Q: What does r2SCAN give for monoclinic InCsI₂ (C2/c)?
A: The conduction-band effective mass is 0.61 m_0.

Task: estimate the PBEsol result for TiSn2O6 (P-31m).
Answer: low-frequency dielectric constant 35.5

Q: What does N12 give for cubic NbInF₆ (Fm3̄m) (remark: without LO-TO splitting)?
A: The maximum zone-center phonon frequency (no LO-TO splitting) is 656 1/cm.

As measured, ZnO (P63mc) has a volume of 11.90 Å³/atom (293 K, diffraction).
Task: estimate the r2SCAN result for body-centered tetragonal zinc monoxide.
Answer: average volume per atom 12.4 Å3/atom

Task: estimate the bond-order (force field) result for wurtzite cadmium(II) selenide (P6₃mc) (+0.5% biaxial strain in the (10-10) plane).
Answer: strain energy 0.370 meV atom⁻¹ and mean in-plane stress σ∥ (positive = tensile) 0.412 GPa

Q: What does r2SCAN give for tetragonal InScYN₃ (I4mm) (-0.8% biaxial strain in the (001) plane)?
A: The strain energy is 1.733 meV atom⁻¹ and the mean in-plane stress σ∥ (positive = tensile) is -2.605 GPa.

Task: estimate the r2SCAN result for orthorhombic CuCsSe (Cmcm) (-2.4% uniaxial strain along [100]) (remark: without LO-TO splitting).
Answer: maximum zone-center phonon frequency (no LO-TO splitting) 331 1/cm

Task: estimate the HISS result for tetragonal AuNi₂Pt₃ (P4/mmm) (at 10 GPa).
Answer: theoretical band gap Eg 0.00 eV